Calculated properties

* monoclinic InAlO3 (space group Cc), +1.5% uniaxial strain along [010]: GLLB-SC computed bandgap energy 4.79 eV
* rock salt tin telluride, -1% biaxial strain in the (001) plane: LDA computed bandgap energy 0.00 eV [observed: unstrained SnTe (Fm-3m): band gap 0.2 eV]